revPBE predicts that a Mo₃Al(0 1 0) slab (Immm, no. 71) (4.4 Å film) has a computed VBM–CBM gap of 0.0 eV. Experiment gives bulk Mo3Al (A15, Pm-3n) a band gap of 0 eV (a metal, no gap). rSCAN predicts that the (100) surface of BaCu2S2 (I4/mmm) (7.7 Å film) has a computed VBM–CBM gap of 0.7 eV. In the lab, bulk BaCu2S2 (α, Pnma) shows a band gap of 2.3 eV. r2SCAN meta-GGA gives CoIrNi₆Ge₄Si₄ (Pm, no. 6) a computed VBM–CBM gap of 0.0 eV. HSE06@PBE gives ordered PbSe₀.₅Te₀.₅ (R3̄m, no. 166) a computed VBM–CBM gap of 0.9 eV. When PbSe0.5Te0.5 (alloy, Fm-3m) is measured, the band gap is 0.3 eV (300 K, optical gap). HSE06 hybrid DFT predicts that Cd₆S₃TeSe₂ (P31m, no. 157) has a computed VBM–CBM gap of 1.4 eV. HSE06@PBE predicts that an ordered Mg₀.₂₅Cd₀.₂₅Zn₀.₅S(112̄0) slab (P3m1, no. 156) (9.8 Å film) has a computed VBM–CBM gap of 3.4 eV. DFT-LDA predicts that a 2D form of ordered W₀.₅Mo₀.₅O₃ (Pmn2₁, no. 31) (2 layers) has a computed VBM–CBM gap of 1.1 eV. HSE06@PBE gives B₃P₂N (Cmc2₁, no. 36) a computed VBM–CBM gap of 2.6 eV. PBEsol+D3 predicts that CdSbS₂Cl (Pnma, no. 62) has a computed VBM–CBM gap of 1.5 eV. HSE06 hybrid DFT predicts that a trigonal tellurium(0001) slab (P3₂21, no. 154) (15.9 Å film) has a computed VBM–CBM gap of 0.0 eV. Measurements on bulk Te (P3121) find a band gap of 0.33 eV (0 K). DFT-LDA gives the (10-10) surface of delafossite CuInO2 (R-3m) (4.8 Å film) a computed VBM–CBM gap of 0.0 eV. DFT-LDA gives a Ge₅Si(0 1 0) slab (Imm2, no. 44) (18.1 Å film, hydrogen-capped) a computed VBM–CBM gap of 0.5 eV. rSCAN predicts that a (0001) film of Sc2O3 (about 7 Å thick) has a computed VBM–CBM gap of 5.4 eV. WC predicts that MoSeTe (R3m, no. 160) has a computed VBM–CBM gap of 0.5 eV. revPBE+D3(BJ) gives an ordered CuIn₀.₅Ga₀.₅O₂(101̄0) slab (P3̄m1, no. 164) (8.2 Å film) a computed VBM–CBM gap of 0.4 eV. PW91 gives a (111) surface slab of cobalt metal (about 8 Å thick, with Fe for the outermost Co) a computed VBM–CBM gap of 0.0 eV.